First-principles data

* alpha-Cr: DFT-LDA lattice parameter a 2.788 Å [experimental value: a = 2.885 Å (bcc)]
* Nd4InSbS9 (P4_32_12, no. 96): vdW-DF2 lattice parameter a 10.491 Å, c 28.809 Å [experimental value: a = 10.072, c = 27.829 Å (293 K, diffraction)]
* Fe4O5 (Cmcm, no. 63): PBE0 lattice parameter a 2.863 Å, unit-cell parameter b 9.851 Å, c 12.615 Å [experimental value: a = 2.896, b = 9.822, c = 12.581 Å (diffraction, on the paper's own axes)]
* InBr (Cmcm, no. 63): vdW-DF3-opt2 lattice parameter a 4.488 Å, unit-cell parameter b 12.277 Å, c 4.604 Å [experimental value: a = 4.46, b = 12.39, c = 4.73 Å (diffraction, on the paper's own axes)]
* cubic ZrN: GGA-PBEsol lattice parameter a 4.553 Å [experimental value: a = 4.577 Å (fcc)]
* H-phase Ti2AlN: r2SCAN+D3 lattice parameter a 2.960 Å, c 13.549 Å [experimental value: a = 2.999, c = 13.65 Å]
* K2PdSe10 (Pbam): optB88-vdW lattice parameter a 8.328 Å, unit-cell parameter b 16.475 Å, c 11.089 Å
* D022 TaPd3 (I4/mmm): optB86b-vdW lattice parameter a 3.899 Å, c 8.003 Å [experimental value: a = 3.88, c = 7.978 Å (D022)]
* Pb7Bi4Se13 (C2/m, no. 12): GGA-PBE lattice parameter a 14.297 Å, unit-cell parameter b 4.283 Å, c 24.034 Å, lattice angle β 96.69 deg [experimental value: a = 13.991, b = 4.262, c = 23.432 Å (300 K, on the paper's own axes)]
* C15 NbCr2 (Fd-3m): revPBE lattice parameter a 6.976 Å [experimental value: a = 6.99 Å (MgCu2 type)]
* CsLu7S11 (Cmce, no. 64): rVV10 lattice parameter a 15.291 Å, unit-cell parameter b 13.447 Å, c 18.884 Å [experimental value: a = 15.228, b = 13.357, c = 18.777 Å (293 K, diffraction, on the paper's own axes)]
* L12 Zr3Al: vdW-DF-cx lattice parameter a 4.338 Å [experimental value: a = 4.372 Å (Cu3Au type)]